Computed values

Li2SrGeS4 (space group I-42m), +0.8% biaxial strain in the (001) plane
functional: PBE
hole mass (harmonic mean over directions): 0.738 m_e

TiN
functional: r2SCAN
volume: 9.5 Å³/atom
measured: volume 9.49 Å³/atom (diffraction)

AuCuAl4 (space group Cccm), -1.2% uniaxial strain along [100]
functional: PBE
volume: 16.2 Å³/atom

cubic perovskite KMgF3 (space group Pm-3m), +3.6% biaxial strain in the (001) plane
functional: RPBE
calculated smallest direct gap: 7.261 eV

Ge2Si3O10 (space group C2)
functional: rigid-ion Morse (force field)
remark: without LO-TO splitting
top optical phonon: 1039 cm-1

Sr3AsCl3 (space group Pm-3m), using the Sr3PCl3 cell parameters
functional: PBEsol
remark: without LO-TO splitting
top optical phonon: 190 cm-1

Rb2SbNbO6 (space group Fm-3m)
functional: PBEsol
remark: doubtful
hole mass (harmonic mean over directions): 1.302 m_e

Al2NP (space group P3m1), external pressure of 15 GPa
functional: PBE
lowest optical phonon at the zone centre (negative if imaginary): 139.1 cm⁻¹

ordered InSe0.5S0.5, atomically thin sheet
functional: PW91
remark: doubtful
ionization energy: 6.30 eV

Ga6P5As (space group P-4m2), -1% uniaxial strain along [100]
functional: PBEsol+SOC
calculated smallest direct gap: 1.313 eV

Ti3V2N5 (space group Immm), -0.5% uniaxial strain along [100]
functional: r2SCAN
lattice constant a: 2.943 Å
lattice constant b: 4.192 Å
lattice constant c: 14.85 Å
density: 5.722 g/cm³
mean distance to the nearest neighbour: 2.080 Å
shortest distance from V to its first shell of neighbours: 2.080 Å

Ag3Co3Sn2 (space group R-3m)
functional: r2SCAN
remark: doubtful: it includes the strain energy of another functional's geometry
energy of formation: 0.28 eV/atom

MoSe2, atomically thin sheet
functional: HSE06
calculated band gap: 2.06 eV

GeZrO4 (space group Cmmm)
functional: PBE0@PBE
calculated band gap: 3.98 eV

HgAlInO2Se2 (space group C2)
functional: SevenNet-l3i5 (machine-learned potential)
energy of formation: -1.04 eV/atom

FeB-type TiSi (space group Pnma), -2.4% uniaxial strain along [100]
functional: PET-OMat-S (machine-learned potential)
volume: 14.8 Å³/atom